Computed values

| Formula | Space group | System | experimental value | Theory | Remark | Result |
|---|---|---|---|---|---|---|
| Ti4NbMoNi2 | P4/mmm | - | - | r2SCAN+rVV10 | - | energy of formation -0.2 eV/atom |
| orthorhombic Ni3S2 (nickel subsulfide) | Cmcm, orthorhombic | - | Ni3S2 (R32): band gap = 0 eV (a metal, no gap) | DFT-HSE06 | - | calculated band gap 0.0 eV |
| hexagonal Fe2Si (diiron silicide) | P-62m, hexagonal | at 3 GPa | - | mBEEF | doubtful: it relaxed to a cell whose proportions differ from the given one's by over 8% | net moment 1.4 μB/atom |
| trigonal InPd6Gd2 | P-3m1, trigonal | -1.5% uniaxial strain along [0001] | - | DFT-PBEsol | - | lattice constant a 5.693 Å; lattice constant c 5.913 Å; density 10.68 g/cm³; mean distance to the nearest neighbour 2.665 Å; shortest distance from Gd to its first shell of neighbours 2.956 Å; longest distance from Gd to its first shell of neighbours 3.472 Å |
| delafossite ScCuO2 | R-3m | - | optical gap = 3.88 eV (3-layer polytype, powder, UV-vis absorption spectra) | DFT-PBEsol | - | calculated band gap 2.2 eV |
| tetragonal ZrSrN2 | I-42d, tetragonal | at 4.5 GPa | - | DFT-r2SCAN | - | hole mass (harmonic mean over directions) 1.029 m_e |
| Heusler AlCu2Ti | - | - | volume = 13.66 Å³/atom (diffraction) | DFT-PBEsol | - | volume 13 Å³/atom |
| hexagonal SnAlTi4 | P-6m2, hexagonal | - | - | DFT-PBEsol | - | density of states within about 0.2 eV of the Fermi level 1.054 states/eV per atom |
| cubic Ga3ScN4 | P-43m, cubic | - | - | DFT-r2SCAN | - | calculated band gap 2.8 eV |
| tetragonal Al2GeS | I-42d, tetragonal | at 6 GPa | - | optB88-vdW | - | mean electron mass 0.30 m_e |
| tetragonal SnLa4Se3 | I4/mmm, tetragonal | -2.25% uniaxial strain along [110], other dimensions held | - | AM05 | - | calculated band gap 0.0 eV |
| tetragonal Pb5S2SeTe2 | I4mm, tetragonal | - | - | LAK | - | reflectance at 589 nm 43.96 %; refractive index at 589 nm 4.646; extinction coefficient at 589 nm 1.133; refractive index at 193 nm 0.899; extinction coefficient at 193 nm 1.659 |
| monoclinic Pt5Mn3 | P2/m, monoclinic | +1% biaxial strain in the (001) plane, other dimensions held | - | HISS | - | density of states within about 0.4 eV of the Fermi level 0.333 states/eV per atom; largest spin moment on one atom 4.432 μB |
| Mg2Cu3Si-type Co3Mn2Ge | - | - | - | DFT-PBEsol | - | transverse speed of sound in a polycrystal 2.606 km/s; elastic Debye temperature 382.0 K |
| cubic RhFe4Cr | F-43m, cubic | +0.75% biaxial strain in the (001) plane | - | DFT (LDA) | doubtful | energy relative to the unstrained cell 1.688 meV/atom; mean in-plane stress, positive in tension 3.237 GPa |
| orthorhombic SO3 (sulfur trioxide) | Ama2, orthorhombic | - | - | r2SCAN+rVV10 | - | mean electron mass 0.75 m_e |